First-principles data

We ran HSE06 on W<sub>3</sub>Mo<sub>3</sub>Al<sub>2</sub>C<sub>4</sub> (space group P-3m1) and found that its electronic DOS in a window of about ±0.4 eV centered on the Fermi energy is 0.572 states/eV per atom. We ran BEEF-vdW on Ag<sub>2</sub>WTe<sub>4</sub> (space group I-42m) and found that its m<sub>h</sub>* (harmonic average over directions) is 0.574 m_0, its isotropic shear modulus μ (Hill approximation) is 8.34 GPa, its Young's modulus (Voigt–Reuss–Hill average) is 20.22 GPa, its elastic modulus C<sub>11</sub> is 39.35 GPa and its elastic modulus C<sub>12</sub> is 6.71 GPa. We ran SevenNet-0 (machine-learned potential) on Mg<sub>6</sub>CuGa (space group I4/mmm) and found that its E<sub>form</sub> is -0.05 eV atom⁻¹. We ran LDA on In<sub>4</sub>AlAsP<sub>4</sub> (space group R3m) and found that its theoretical bandgap is 0.28 eV. We ran r2SCAN on MoWV8 (space group P-1) and found that its mean separation ⟨d⟩ between tungsten and its 8 closest neighbors is 2.614 Å. When BaTl<sub>2</sub> (space group Imma) is calculated with PBEsol (remark: without LO-TO splitting), the maximum zone-center phonon frequency (no LO-TO splitting) is 102 cm^-1. When HgSn<sub>2</sub>ZnTe<sub>4</sub> (space group C2/m) is calculated with HSE06, the electronic DOS in a window of about ±0.2 eV centered on the Fermi energy is 0.332 states/eV per atom. We ran MACE-MPA-0 (machine-learned potential) on RbScCdBr<sub>6</sub> (space group P312) and found that its elastic modulus C<sub>44</sub> is 2.97 GPa, its isotropic Poisson ratio (VRH) is 0.312, its speed of sound (longitudinal, polycrystalline) is 2.143 km/s, its S-wave velocity of the polycrystalline material is 1.121 km/s and its Debye characteristic temperature from elastic data is 110.0 K. When SiGe<sub>9</sub> (space group I-4m2) (ε_[110] = +1.6%, uniaxial) is calculated with AM05, the average volume per atom is 22.7 Å³/atom. We ran SevenNet-l3i5 (machine-learned potential) on CrRh<sub>2</sub> (space group P6<sub>3</sub>/mmc) and found that its E<sub>form</sub> is -0.11 eV atom⁻¹. We ran HSE06 on Ga<sub>5</sub>AlAs<sub>4</sub>Sb<sub>2</sub> (space group P3m1) and found that its theoretical bandgap is 0.38 eV. We ran PBEsol on MgGaTlSe<sub>2</sub>Te<sub>2</sub> (space group C2) ([001], [010] shear strain component = +3%) and found that its lowest optical phonon frequency at Γ (imaginary shown as negative) is 47.16 cm^-1. When Cd<sub>5</sub>ZnSe<sub>6</sub> (space group P3m1) (fixed Cd<sub>5</sub>ZnS<sub>6</sub> cell) is calculated with r2SCAN, the ⟨d<sub>NN</sub>⟩ is 2.494 Å and the ⟨d⟩ from the Se site to its 4 NNs is 2.514 Å. We ran r2SCAN on LuTeH (space group P-6m2) (remark: doubtful) and found that its effective mass of electrons is 0.29 m_0. We ran PBEsol on V<sub>5</sub>Fe (space group Cmmm) and found that its Debye characteristic temperature from elastic data is 414.6 K. We ran r2SCAN on rock-salt strontium sulfide (space group Fm-3m) and found that its lattice constant a is 6.047 Å, its density ρ is 3.596 g cm⁻³, its ⟨d<sub>NN</sub>⟩ is 3.023 Å and its mean separation ⟨d⟩ between sulfur and its 6 closest neighbors is 3.023 Å. In experiments on SrS (Fm-3m), a = 6.024 Å (rock-salt (B1)) and the density is 3.643 g/cm³. When Au<sub>2</sub>SiSb (space group R3m) is calculated with PBEsol, the density ρ is 11.12 g cm⁻³, the ⟨d<sub>NN</sub>⟩ is 2.660 Å, the lattice constant a is 3.809 Å, the length of lattice vector c is 19.39 Å and the ⟨d⟩ from the Si site to its 6 NNs is 2.598 Å. We ran HSE06 on AgCuHgGeTe<sub>4</sub> (space group I-4) and found that its theoretical bandgap is 0.27 eV. We ran HISS+SOC on RaCd<sub>2</sub>Sb<sub>2</sub> (space group P-3m1) and found that its theoretical bandgap is 0.49 eV. When MgAuZn (space group Pm) is calculated with PBEsol, the electrical resistivity at 300 K is 8.2 micro-ohm cm. We ran PBEsol on PdIn<sub>2</sub>SnBi (space group P3m1) and found that its lowest optical phonon frequency at Γ (imaginary shown as negative) is 56.29 cm^-1. We ran PBEsol on Ni<sub>2</sub>CuIn (space group P4/mmm) and found that its electronic DOS in a window of about ±0.2 eV centered on the Fermi energy is 0.346 states/eV per atom, its isotropic shear modulus μ (Hill approximation) is 71.58 GPa, its Young's modulus (Voigt–Reuss–Hill average) is 187.8 GPa, its isotropically averaged Drude plasma energy is 4.392 eV, its in-plane Drude plasma frequency is 3.799 eV and its c-axis Drude plasma frequency is 5.386 eV. When Sc<sub>6</sub>InAgZn<sub>4</sub> (space group I4/mmm) is calculated with MACE-MPA-0 (machine-learned potential) (remark: without LO-TO splitting), the maximum zone-center phonon frequency (no LO-TO splitting) is 193 cm^-1. We ran r2SCAN on cuprite cuprous oxide (ε_[110] = +3%, uniaxial) and found that its average volume per atom is 12.8 Å³/atom. Experiment gives unstrained Cu2O (Pn-3m) a volume of 12.96 Å³/atom (diffraction).